Simulation summary

In3GaSb4 in P-43m
functional: PET-OMAD-S (machine-learned potential)
mean atomic volume: 33 A^3/atom

h-BN, biaxial ε∥ = -4.5%, (0001) plane
functional: PBE+rVV10L
mean atomic volume: 8 A^3/atom
lab value: unstrained BN (P63/mmc): volume 9.04 Å³/atom (diffraction)

antifluorite Li2Se in Fm-3m
functional: DFT (PBE)
mean atomic volume: 18 A^3/atom
lab value: volume 18.05 Å³/atom (diffraction)

cubic K2TeCl6, pressurized to 2 GPa
functional: PET-OMat-S (machine-learned potential)
mean atomic volume: 28 A^3/atom
lab value: K2TeCl6 (Fm-3m) at ambient pressure: volume 28.96 Å³/atom (diffraction)

Pb3 S6 Sn2 Zn1 in P4mm, tetragonal, pressurized to 1.5 GPa
functional: PET-OMat-S (machine-learned potential)
mean atomic volume: 24 A^3/atom

ordered AlP0.75As0.25 in Amm2, orthorhombic
functional: GFN1-xTB (tight binding)
mean atomic volume: 21 A^3/atom

ordered Ba0.25Ca0.75 in Fm-3m, cubic
functional: MACE-MPA-0 (machine-learned potential)
mean atomic volume: 46 A^3/atom

Ni6GeSi in P4/mmm, -1% biaxial strain in the (001) plane
functional: DFT (PBEsol)
mean atomic volume: 11 A^3/atom

Cr1 N2 Nb1 in R-3m, rhombohedral, pressurized to 5 GPa
functional: DFT (r2SCAN)
remark: doubtful: it relaxed to a cell whose proportions differ from the given one's by over 8%
mean atomic volume: 10 A^3/atom

F6 K1 Sn1 Tl1 in P3m1, trigonal
functional: DFT (PBEsol)
mean atomic volume: 16 A^3/atom

La1 Na1 O6 Ti2 in Fm-3m, cubic, pressurized to 3 GPa
functional: DFT (PBEsol)
mean atomic volume: 11 A^3/atom

C1 Nb2 in P-3m1, trigonal
functional: DFT (PBE)
mean atomic volume: 14 A^3/atom

Cu1 Ni1 in Cmmm, orthorhombic
functional: SevenNet-0 (machine-learned potential)
mean atomic volume: 11 A^3/atom

Cd3ZnSe2Te2 in Cm, -3% uniaxial strain along [001]
functional: DFT (r2SCAN)
mean atomic volume: 30 A^3/atom

ordered NiGe0.25Si0.75 in Pm, monoclinic
functional: PET-OMat-S (machine-learned potential)
mean atomic volume: 12 A^3/atom

C1 Mo2 N2 Nb1 in Pm, monoclinic, biaxial ε∥ = -2.4%, (001) plane
functional: DFT (PBEsol)
mean atomic volume: 11 A^3/atom

10H-ZnS, pressurized to 1.5 GPa
functional: r2SCAN+D3(BJ)-ATM
mean atomic volume: 19 A^3/atom
lab value: ZnS (10-layer polytype, P63mc) at ambient pressure: volume 19.76 Å³/atom (diffraction)

CdHgSe2 in R3m, -1% biaxial strain in the (0001) plane
functional: PET-OMAD-S (machine-learned potential)
mean atomic volume: 28 A^3/atom

ordered Hf0.5Ti0.5Si in P21/m, monoclinic
functional: DFT (PBE)
mean atomic volume: 16 A^3/atom

CuAl4 in Ccce
functional: vdW-DF
mean atomic volume: 18 A^3/atom

beta-NiMn, pressurized to 16 GPa
functional: DFT (PBEsol)
mean atomic volume: 11 A^3/atom
lab value: NiMn (Pm-3m) at ambient pressure: volume 13.23 Å³/atom (diffraction)

Bi3 N8 V3 in Pm, monoclinic
functional: PET-OMAD-S (machine-learned potential)
mean atomic volume: 16 A^3/atom

Pt2 Rb1 S3 in R-3m, rhombohedral
functional: DFT (r2SCAN)
mean atomic volume: 24 A^3/atom

ordered W0.125Mo0.875N in P3m1, trigonal
functional: PET-OMat-S (machine-learned potential)
mean atomic volume: 10 A^3/atom